Compound  Space group  Case  Method  Remark  Result  experiment
Y4Pt3Si  P21/m  -  DFT (r2SCAN)  -  V/N 22.3 A^3/atom  -
Mg3Ga2Se6 (magnesium gallium selenide)  P1, triclinic  -  r²SCAN+rVV10  -  G-modulus 19 GPa; E 48 GPa  -
Mg3ZnTe4  P-43m  interstitial Cu  r²SCAN+rVV10  -  relaxation volume Ω_rel of an interstitial copper atom 5.8 Å³; net spin moment change of the simulation cell after inserting one copper atom 0.00 μ_B  -
epsilon-Ti2N (101)  P42/mnm, tetragonal  -  DFT (r2SCAN)  -  E_surf 2.75 J/m^2  -
ScHfAlSi2 (scandium hafnium aluminum silicide)  Imm2, orthorhombic  -  DFT (r2SCAN)  -  V/N 16.9 A^3/atom  -
KBaPSe4  Pnma  -  G0W0 from r²SCAN  -  calculated G0W0 band gap 2.89 eV  -
Y2Co2O7  Fd-3m  (100) surface  DFT (r2SCAN)  on (100), next to O and Y  energy barrier for H2 dissociation from the molecularly adsorbed state (r²SCAN) 0.40 eV; r2SCAN activation energy for H2 dissociation from the gas phase 0.25 eV; energy of the H2 dissociation transition state with the r2SCAN functional 0.25 eV  -
SrSc17B36 (strontium scandium boride)  R-3m, rhombohedral  (11-23) surface plane  DFT (r2SCAN)  perhaps lowered by a distortion  E_surf 2.47 J/m^2  -
C4O8N8Cl4  P21/c  -  r²SCAN+rVV10  -  G-modulus 9 GPa; E 22 GPa  -
GdNiGa4 intermetallic  Cmcm, orthorhombic  -  DFT (r2SCAN)  -  V/N 17.0 A^3/atom  -
Sm2O2Te  I4/mmm, tetragonal  -  DFT (r2SCAN)  4f moments left out  total magnetic moment per atom 0.00 μ_B/atom  -
A15 Nb3Rh  -  -  DFT (r2SCAN)  -  V/N 17.1 A^3/atom  volume 16.73 Å³/atom (diffraction)